VWMoRu (F-43m)
functional: SevenNet-l3i5 (machine-learned potential)
C11: 300.0 GPa
C12: 224.2 GPa
C44: -128.8 GPa

tetragonal BaCa₂LaNi (P4/mmm, No. 123), V_Ba× center, cell size N_atoms = 30
functional: BLYP
N(E) within ~0.4 eV of EF: 1.018 states/eV per atom

orthorhombic Ti₆NbBi (Amm2, No. 38)
functional: LDA
remark: doubtful: it includes the strain energy of another functional's geometry
heat of formation: 0.0 eV/atom

tetragonal Rb₂CdSnTe₄ (I4̄2m, No. 121), Fᵢ× center, vs. pure elements, 32 atoms/cell
functional: SG4
remark: doubtful: it includes the strain energy of another functional's geometry
E_form: -2.1 eV

orthorhombic HfSn₂SiO₈ (Immm, No. 71), V_O× center (next to 1 Si and 2 Sn), cell size N_atoms = 24
functional: HSE
mean outward displacement of first-shell atoms from the defect site: -0.002 Å
displacement d_max of the most displaced host atom: 0.251 Å

tetragonal BaCuBi (I4₁md, No. 109)
functional: WC
remark: doubtful: it includes the strain energy of another functional's geometry
heat of formation: -0.5 eV/atom

CuAgN2C2O2 (P-1)
functional: M11
calculated energy band gap: 8.4 eV

orthorhombic BeGeN₂ (010) surface (Pna2₁, No. 33), 11.8 Å thick
functional: HSE
calculated energy band gap: 4.0 eV
experiment: bulk BeGeN2 (Pmc21): band gap = 4.9 eV (powder, diffuse reflectance)

Rb2AgRhCl6 (Fm-3m), (110) surface, 10.5 Å film
functional: HSE
CBM depth below vacuum: 5.4 eV

tetragonal La₄AgAl (110) surface (P4/mmm, No. 123), 8.2 Å thick
functional: r²SCAN
average nearest-neighbor distance: 3.182 Å
slab thickness between the outermost nuclei: 5.825 Å
closest atom–atom distance: 3.132 Å

Ga6PSb5 (P3m1), neutral Ga vacancy (site 6 of 6), 36-atom cell
functional: r²SCAN
mean outward displacement of first-shell atoms from the defect site: -0.333 Å
displacement d_max of the most displaced host atom: 0.346 Å

CaAg2Ga (R-3m), (10-10) surface, 7.8 Å film
functional: GGA-PBEsol
N(E) within ~0.2 eV of EF: 0.579 states/eV per atom